{"formula": "GaO", "sg": "Immm", "xc": "DFT-HSE06", "calculated direct band gap [eV]": 3.075}
{"formula": "CaS2", "sg": "C2/c", "xc": "PET-OMat-S (machine-learned potential)", "atomic volume [A^3/atom]": 23}
{"formula": "Ti2TaMo3", "sg": "Cmmm, orthorhombic", "case": "uniaxial strain ∥ [100]: +2%", "xc": "PET-OMAD-S (machine-learned potential)", "lowest zone-center optical phonon frequency (negative if imaginary) [cm⁻¹]": 118.0}
{"formula": "Li3TaSe4", "sg": "P-43m, cubic", "xc": "PBEsol+SOC", "calculated E_g [eV]": 2.6}
{"formula": "Zr2As", "sg": "P-62m, hexagonal", "case": "same cell size and shape as Ti2As", "xc": "BEEF-vdW", "calculated E_g [eV]": 0.0}
{"formula": "RbAgH2Cl4", "sg": "I222, orthorhombic", "xc": "DFT-r2SCAN", "calculated direct band gap [eV]": 4.017}
{"formula": "Hf6Mo3Tl2In", "sg": "Cmmm, orthorhombic", "xc": "HSE03", "DOS within ~0.4 eV of E_F [states/eV per atom]": 0.433, "ΔE_mix vs. P4/mmm Hf2MoIn and P4/mmm Hf2MoTl [meV per atom]": 0.719}
{"formula": "MgZrZn2", "sg": "P4/mmm", "xc": "DFT-PBEsol", "atomic volume [A^3/atom]": 17}
{"formula": "CaLa2Ir", "sg": "R3m, rhombohedral", "case": "external pressure of 6 GPa", "xc": "AM05", "atomic volume [A^3/atom]": 30}
{"formula": "FeC2N2S2", "sg": "C2/m, monoclinic", "xc": "OFR2", "remark": "not the ground state; doubtful: the gap is so narrow that the bands may be crossed or inverted", "calculated E_g [eV]": 0.1, "measured": "band gap = 3.2 eV (powder, diffuse reflectance)"}
{"formula": "MgCdHgSe3", "sg": "Imm2, orthorhombic", "xc": "r²SCAN+rVV10", "calculated E_g [eV]": 0.9}
{"formula": "KAuO2", "sg": "Cmcm, orthorhombic", "case": "(001)-plane biaxial strain: +1.5%, cell clamped out of plane", "xc": "DFT-HSE06", "calculated E_g [eV]": 3.2}
{"formula": "Ti6AgSb2", "sg": "P-62m, hexagonal", "xc": "DFT-HSE06", "DOS within ~0.2 eV of E_F [states/eV per atom]": 0.593}
{"formula": "Na2YBiTe4", "sg": "P2/m", "case": "+2% biaxial strain in the (100) plane", "xc": "DFT-HSE06", "calculated E_g [eV]": 1.7}
{"formula": "NbFe5", "sg": "F-43m, cubic", "case": "external pressure of 6 GPa", "xc": "DFT-PBEsol", "magnetization M [Bohr magnetons per atom]": 1.4}
{"formula": "Ti4CuAl3", "sg": "P4/mmm, tetragonal", "xc": "optB86b-vdW", "atomic volume [A^3/atom]": 15}
{"formula": "Pb4HgSe3Te2", "sg": "R3m, rhombohedral", "xc": "r²SCAN+rVV10+SOC", "remark": "doubtful: it includes the strain energy of another functional's geometry", "enthalpy of formation [eV/atom]": -0.4}
{"formula": "2H-ScCuO2", "sg": "P63/mmc", "case": "-1% uniaxial strain along [1-100]", "xc": "rigid-ion Morse (force field)", "atomic volume [A^3/atom]": 13, "measured": "unstrained ScCuO2 (P63/mmc): volume = 12.77 Å³/atom (100 K, diffraction)"}
{"formula": "TiIrBi", "sg": "F-43m", "case": "at 2 GPa", "xc": "DFT-PBEsol", "atomic volume [A^3/atom]": 20}
{"formula": "PtNiSi", "sg": "P42/mmc, tetragonal", "xc": "DFT-PBEsol", "enthalpy of formation [eV/atom]": -0.6}
{"formula": "BaZrF6", "sg": "Cmme", "xc": "GW (G₀W₀@HSE06)", "calculated direct band gap [eV]": 11.24}
{"formula": "Cd2Gd2NiPtGe4", "sg": "C222, orthorhombic", "xc": "DFT-PBEsol", "mass density [g/cm³]": 9.668, "average distance from each atom to its closest neighbor [angstrom]": 2.613, "a-axis lattice constant [angstrom]": 5.850, "b lattice parameter [angstrom]": 10.87, "c [angstrom]": 5.856, "mean Pt–neighbor distance (4 nearest neighbors) [angstrom]": 2.639}
{"formula": "W5NbAl2", "sg": "P-4m2, tetragonal", "xc": "DFT-r2SCAN", "DOS within ~0.2 eV of E_F [states/eV per atom]": 0.289}
{"formula": "MgSn2S2Se", "sg": "I4/mmm", "xc": "DFT-r2SCAN", "atomic volume [A^3/atom]": 24}